DFT results

HSE06 gives CsKCa₂P₂ in P4mm, no. 99 a calculated smallest direct gap of 2.447 eV and a median energy of the optical transitions of 4.896 eV.
HSE06 predicts that B₇P₂AsSb₄ in R3m, no. 160 has a calculated smallest direct gap of 1.451 eV.
HSE06 gives BeMg3SeTe3 in Amm2 a calculated smallest direct gap of 2.929 eV and a hole mass (harmonic mean over directions) of 0.415 m_e.
sX-LDA gives TiSnSe₄O₁₂ in P1̄, no. 2 a calculated smallest direct gap of 4.285 eV.
GW (G0W0 from r²SCAN) predicts that Y3NbO7 in Cmcm (+0.8% biaxial strain in the (001) plane) has a calculated smallest direct gap of 4.931 eV.
HSE06 predicts that Sr₃Mg₂Cu₂As₄ in P3̄m1, no. 164 has a calculated smallest direct gap of 1.226 eV and a hole mass (harmonic mean over directions) of 0.175 m_e.
LDA gives YScGaN₃ in Imm2, no. 44 a calculated smallest direct gap of 1.526 eV.
M08-SO gives Cs₂SiH₆ in Fm3̄m, no. 225 (under uniaxial strain of -1% in the [001] direction) a calculated smallest direct gap of 5.502 eV.
GW (G0W0 from r²SCAN) predicts that MoO₃ (molybdic anhydride) in Cmcm, no. 63 (under uniaxial strain of +2% in the [100] direction) has a calculated smallest direct gap of 1.462 eV. In the lab, MoO3 (orthorhombic alpha-MoO3, Pnma) shows a smallest direct gap of 3.2 eV (nanostructure, diffuse reflectance spectroscopy).
HSE06 predicts that HgInAsSe in R3m, no. 160 (under +3.38% shear between [11̄00] and [112̄0]) has a calculated smallest direct gap of 0.151 eV.
vdW-DF-cx predicts that Cd₂Al₂Te₄Se in P3̄m1, no. 164 has a calculated smallest direct gap of 0.238 eV.
HSE06 predicts that La₂Te₃ (dilanthanum tritelluride) in Fddd, no. 70 has a calculated smallest direct gap of 1.690 eV. In the lab, La2Te3 (I-43d) shows a band gap of 1.4 eV.
HSE06+D3 predicts that LaZnGeI in R3̄m, no. 166 (+2.4% (0001) biaxial strain) has a calculated smallest direct gap of 1.234 eV, an energy relative to the unstrained cell of 10.02 meV/atom and a mean in-plane stress, positive in tension of 2.227 GPa.
GW (G0W0 from HSE06) gives KAg3ZnC6N6 in P312 (on the lattice of KAg3CdC6N6) a calculated smallest direct gap of 5.524 eV.
MS-B86bl predicts that PbBPO5 in P3121 (at 6 GPa) has a calculated smallest direct gap of 5.114 eV.
PBEsol gives BaNb2O6 in Pmma (+2.4% biaxial strain in the (001) plane, other dimensions held) a calculated smallest direct gap of 2.373 eV. As measured, unstrained BaNb2O6 (C2221) has a band gap of 3.77 eV (powder, diffuse reflectance).
HSEsol predicts that NaBiTi₂O₆ (BNT) in R3, no. 146 (+2.4% (0001) biaxial strain) has a calculated smallest direct gap of 3.895 eV. In the lab, unstrained Na0.5Bi0.5TiO3 (alloy, R3c) shows an optical gap of 3.03 eV (ceramic, direct-gap Tauc extrapolation, UV-visible Tauc plot).
PBEsol gives Bi₃SbS₃ in P2₁/m, no. 11 a calculated smallest direct gap of 0.600 eV.
PBEsol+D3(BJ)+SOC predicts that C₄O₆ in P2₁/c, no. 14 has a calculated smallest direct gap of 3.467 eV.
HSE03 gives Al2TeO6 in P-31m a calculated smallest direct gap of 3.487 eV.
HSEsol gives GaSBr in Amm2, no. 38 a calculated smallest direct gap of 3.326 eV.
M06-HF gives α-BaCu₂Se₂ (-1.2% (001) biaxial strain) a calculated smallest direct gap of 6.855 eV. Experiment gives unstrained BaCu2Se2 (Pnma) a band gap of 1.63 eV (diffuse reflectance).
PBEsol gives Na₂Ga₂SeTe₃ in Fmm2, no. 42 (+1.2% (010) biaxial strain) a calculated smallest direct gap of 0.535 eV.
HISS gives C12Cl8N4S2 in C2/m (at 2 GPa) a calculated smallest direct gap of 1.431 eV.